Calculated properties

## NbW₃C₂N₂ (Pmm2, #25), +2% biaxial strain in the (001) plane
r2SCAN results
computed band gap: 0.0 eV

## zinc-blende ZnS (F-43m)
HSE06@PBE results
computed band gap: 3.4 eV
measured: band gap = 3.84 eV (β, zincblende)

## hexagonal FeGe (P6/mmm, #191), +3.6% shear strain between [0001] and [1-100]
PBEsol results
computed band gap: 0.0 eV
measured: unstrained FeGe (hexagonal kagome (CoSn type), P6/mmm): band gap = 0 eV (metallic, no gap)

## ordered Ba₂Mg₀.₅Zn₀.₅As₂ (I222, #23), -0.75% biaxial strain in the (001) plane
HSE06@PBE results
remark: doubtful: the step to a band edge, which was taken from another method's bands, may not hold here
computed band gap: 1.4 eV

## B20 MnGe, -1.5% biaxial strain in the (001) plane
PBE results
computed band gap: 0.0 eV
measured: unstrained MnGe (P213): band gap = 0 eV (a metal, no gap)

## ordered Al₀.₂₅Ga₀.₇₅BNP (P-6m2, #187)
mBJ results
computed band gap: 0.7 eV

## KNa2Cl3 (Immm), +3% uniaxial strain along [100], other dimensions held
LDA (VWN) results
computed band gap: 4.6 eV

## cubic double perovskite Ba₂MgOsO₆, at 3 GPa
LDA results
computed band gap: 0.0 eV

## Ba₂NiCrO₆ (P4/mmm, #123)
HSE06 results
computed band gap: 0.0 eV

## BaCd₂P₂ (P-3m1, #164), -2.4% biaxial strain in the (0001) plane
GW (G₀W₀@PBE) results
computed band gap: 1.2 eV
measured: unstrained BaCd2P2 (P-3m1): band gap = 1.46 eV (powder, photoluminescence)

## CuO (P6₃mc, #186), at 2.5 GPa
r2SCAN results
computed band gap: 0.0 eV

## Mn₆CuZnN₂ (P4/mmm, #123)
LDA results
computed band gap: 0.0 eV

## wurtzite HgTe (P6₃mc, #186), started as wurtzite
r2SCAN+rVV10 results
computed band gap: 0.0 eV
measured: HgTe (F-43m): band gap = 0.0 eV (300 K)

## Ag₅In₄Sn (Cm, #8)
r2SCAN+D3(BJ) results
computed band gap: 0.0 eV

## CuFeSe2 (P3m1), +1.5% biaxial strain in the (0001) plane
LDA results
computed band gap: 0.0 eV

## Bi2Sb4Se2Te7 (C2/m), +2.4% uniaxial strain along [010], other dimensions held
TPSS results
computed band gap: 0.0 eV

## In (Fm-3m, #225)
r2SCAN+rVV10 results
computed band gap: 0.0 eV
measured: In (I4/mmm): band gap = 0 eV (a metal, no gap)

## GeSc₂Se₂Te₂ (I-4m2, #119), +2.25% uniaxial strain along [100]
r2SCAN results
computed band gap: 0.4 eV

## LiLaSb₂O₇ (I-4m2, #119)
HSE06 results
computed band gap: 1.7 eV

## V (Im-3m), at 20 GPa
revPBE results
computed band gap: 0.0 eV
measured: V (Im-3m) at ambient pressure: band gap = 0 eV (a metal, no gap)

## A15 Mo₃Ga (Pm-3n, #223), -1% biaxial strain in the (001) plane
LDA results
computed band gap: 0.0 eV
measured: unstrained Mo3Ga (Pm-3n): band gap = 0 eV (a metal, no gap)

## YAl₃N₄ (Cmmm, #65), -1.5% biaxial strain in the (001) plane
GW (G₀W₀@PBE) results
computed band gap: 2.6 eV

## Ge2Si (C2/m), -0.5% biaxial strain in the (001) plane
PBE results
computed band gap: 0.5 eV

## ZnO (P63mc)
HSE06@PBE results
computed band gap: 2.4 eV
measured: ZnO (wurtzite, P63mc): band gap = 3.4 eV (300 K)